Computed values

Mg₃Mn₃Se₄Te₂ (P3m1, No. 156) | PBEsol+SOC (remark: not the ground state) | net magnetic moment: 1.24 μB per atom
Ni₅Al (Cmmm, No. 65), under uniaxial strain of -1.5% in the [001] direction | r2SCAN | net magnetic moment: 0.36 μB per atom
TiV₂Mo (Fm3̄m, No. 225), at the lattice parameters of TiNb₂Mo | LDA+SOC | net magnetic moment: 0.00 μB per atom
Cd₂MnS₃ (P6₃mc, No. 186), +3% isotropic strain within the (112̄0) plane | r2SCAN (remark: not the ground state) | net magnetic moment: 0.83 μB per atom
TiNbO4 (I-4m2), +2% uniaxial strain along [001] | AM05 | net magnetic moment: 0.11 μB per atom
MnSnS4 (P2/m), +3% shear strain between [010] and [001] | HSE06 | net magnetic moment: 0.50 μB per atom
Mn₃Fe₂NiAl₆ (Cmmm, No. 65) | r2SCAN (remark: doubtful) | net magnetic moment: 0.56 μB per atom
YFe₂GeSi (I4mm, No. 107) | PBEsol+SOC | net magnetic moment: 0.06 μB per atom
KRhF₆ (R3̄, No. 148), at a pressure of 20 GPa | r2SCAN | net magnetic moment: 0.25 μB per atom
Fe₃MnB₂ (Fmm2, No. 42) | r2SCAN | net magnetic moment: 1.61 μB per atom
Cr₃Cu₂ (I4/mmm, No. 139), at a pressure of 4 GPa | PBEsol (remark: doubtful) | net magnetic moment: 0.28 μB per atom
CrCl3 (R-3c) | r2SCAN | net magnetic moment: 0.00 μB per atom [measured: CrCl3 (R-3): saturation moment per atom 0.72 μB (in a saturating field, magnetometry)]
L12 FePd₃ | r2SCAN+rVV10 | net magnetic moment: 1.11 μB per atom [measured: saturation moment per atom 1.147 μB (experimental moment per unit cell)]
TiCo₂Pt (P4/mmm, No. 123), -1.5% isotropic strain within the (001) plane | mBEEF (remark: doubtful) | net magnetic moment: 0.48 μB per atom
VInF3 (Pm-3m) | PBEsol+U | net magnetic moment: 0.00 μB per atom
Gd3HfO (P-4m2) | PBEsol+U | net magnetic moment: 0.00 μB per atom
ilmenite NiTiO3 (R-3), +1.5% uniaxial strain along [1-100] | PBEsol (remark: not the ground state) | net magnetic moment: 0.40 μB per atom [measured: unstrained NiTiO3 (R-3): saturation moment per atom 0.446 μB (in a saturating field, 1.5 K, pulsed-field magnetisation)]
kesterite-type Cu₂MnSnS₄ | PBEsol (remark: not the ground state) | net magnetic moment: 0.62 μB per atom [measured: Cu2MnSnS4 (I-42m): saturation moment per atom 0.5875 μB (in a saturating field, 1.4 K, vibrating-sample magnetometry)]
Ag₂Fe₂SeTe₃ (C2, No. 5) | PBEsol (remark: not the ground state) | net magnetic moment: 0.70 μB per atom
CaFe₂Si₂N (I4/mmm, No. 139) | HSE06 | net magnetic moment: 0.68 μB per atom
CoPd₅ (P6̄2m, No. 189) | PBEsol | net magnetic moment: 0.65 μB per atom
VRhSb (F-43m) | r2SCAN | net magnetic moment: 0.33 μB per atom
FePtNi₂ (F222, No. 22) | r2SCAN+rVV10 | net magnetic moment: 1.25 μB per atom
GdCuO₂ (P6₃/mmc, No. 194), -3% (0001) biaxial strain, out-of-plane dimension fixed | r2SCAN | net magnetic moment: 1.75 μB per atom
CeCuOSe (P4/nmm) | PBEsol | net magnetic moment: 0.25 μB per atom
Ni5Ge (C2/m) | LDA | net magnetic moment: 0.06 μB per atom
Ni₈Sn (I4/mmm, No. 139) | LDA | net magnetic moment: 0.24 μB per atom
BaIrPdO₆ (P312, No. 149), -2.4% (0001) biaxial strain, out-of-plane dimension fixed | LDA | net magnetic moment: 0.28 μB per atom
CoGa₂Se₄ (I4̄2m, No. 121), -0.75% isotropic strain within the (001) plane | HISS | net magnetic moment: 0.00 μB per atom
HfOsCoGa (F4̄3m, No. 216), at the lattice parameters of HfFeCoGa | mBEEF | net magnetic moment: 0.00 μB per atom
LaPdCo4 (Cmmm) | PBEsol | net magnetic moment: 0.96 μB per atom
CdRhF₆ (R3̄, No. 148) | LDA | net magnetic moment: 0.12 μB per atom